GeSeTe in #14 by r²SCAN+rVV10 → density 4.56 g/cm³, energy above competing phases 31 meV/atom, cohesive energy 3.23 eV/atom [experiment: GeSeTe (β): density = 5.2 g/cm³ (after shock compression)]
NiSbV in #194 by r²SCAN → formation energy -0.18 eV/atom
AlBeO6SiV in #33 by r²SCAN+U → magnetic moment 0.00 μB/atom
HfMnP in #62 by revTPSS → largest atomic moment 1.88 μB, magnetisation 0.54 T, size of the spin polarisation at Fermi level 14 %, lead of parallel spins over the best other order 29 meV per magnetic atom [experiment: saturation moment per atom = 0.6667 μB (orthorhombic TiNiSi-type, 2 K, magnetometry)]